compound	symmetry	case	functional	remark	result	measured
Ca3Mo2O7	Cc	-	r²SCAN+U	-	specific heat at 300 K 0.569 J/(g K)	-
half-Heusler NiDySb	-	electrons	r²SCAN + spin-orbit coupling	The undoped crystal's own electrons and holes change the coefficient by 10 μV/K or more up to 10¹⁹ per cm³ at 600 K and up to 10²⁰ at 900 K, and the second set's often at heavier doping and lower temperature too. Those values, of which some even have their sign reversed, hang on the gap, and on giving electrons and holes the same relaxation time. In the DFT code and without spin-orbit coupling, HSE06 gives these bands a gap of 0.45 eV	Seebeck coefficient at 300 K (doping 1e+18 per cm³) -611 μV/K; Seebeck coefficient at 300 K (doping 1e+19 per cm³) -414 μV/K; Seebeck coefficient at 300 K (doping 1e+20 per cm³) -219 μV/K; Seebeck coefficient at 300 K (doping 1e+21 per cm³) -62 μV/K	-
strontium chromium fluoride (SrCrF4)	I4/mcm, tetragonal	temperature: 300 K	r²SCAN+U	-	cubic forces at classical thermal displacements percent of harmonic 22; four phonon percent of heat carrying phonons scattering 14; tunnelling percent of conductivity 8	-
chromium zirconium tantalum oxide (CrZrTaO6)	P42nm, tetragonal	-	r²SCAN+U	-	rms displacement at 298 K (Cr, c) 0.051 Å; rms displacement at 298 K (Cr, perpendicular to c) 0.058 Å; rms displacement at 298 K (Zr, c) 0.057 Å; rms displacement at 298 K (Zr, perpendicular to c) 0.076 Å; rms displacement at 298 K (Ta, c) 0.053 Å; rms displacement at 298 K (Ta, perpendicular to c) 0.064 Å	-
SnGeS2	Pmc21	-	HSE06 + spin-orbit coupling	-	undoped conductivity over relaxation time (600 K) 2e-05 ×10¹⁸ per Ω m s; undoped conductivity over relaxation time (900 K) 0.0026 ×10¹⁸ per Ω m s	-
Ba3Ge6O12N2	P-3	-	HSE06	-	electronic permittivity 3.19; refractive index 1.78; birefringence 0.007; reflectance below the gap 0.079; electronic polarisability 35.0 Å³ per formula unit	-
β-GeS2	-	temperature: 300 K	r²SCAN+rVV10	-	lattice thermal conductivity within one 100 nm grain (a) 1.3 W/(m K); lattice thermal conductivity within one 100 nm grain (b) 1.3 W/(m K); lattice thermal conductivity within one 100 nm grain (c) 0.39 W/(m K)	-
BaFe3(PO4)3	Imma	-	r²SCAN+U	-	rms displacement along one axis at 298 K (Ba) 0.090 Å; rms displacement along one axis at 298 K (Fe) 0.076 Å; rms displacement along one axis at 298 K (P) 0.065 Å; rms displacement along one axis at 298 K (O) 0.085 Å	-
Se	C2221, orthorhombic	-	r²SCAN and r²SCAN+rVV10	signs depend on the cell's orientation	ions' part of the Pockels coefficient (r63) -0.60 pm/V; ions' part of the Pockels coefficient (r41) -0.49 pm/V; ions' part of the Pockels coefficient (r52) -0.67 pm/V	-
gallium telluride (GaTe)	R-3m, rhombohedral	-	r²SCAN and r²SCAN+rVV10	-	static permittivity 10.5	GaTe (monoclinic, C2/m): static permittivity = 9.66 (in the basal plane)
La3CoInS7	P63	-	r2SCAN	-	volume 23.6 Å³ per atom	volume = 23.24 Å³/atom (173 K, diffraction)
InTeSe	P21/c	-	r²SCAN+rVV10	-	energy above hull 105 meV/atom; cohesive energy 3.01 eV/atom; density 5.80 g/cm³; formation energy with spin-orbit coupling -0.388 eV/atom	-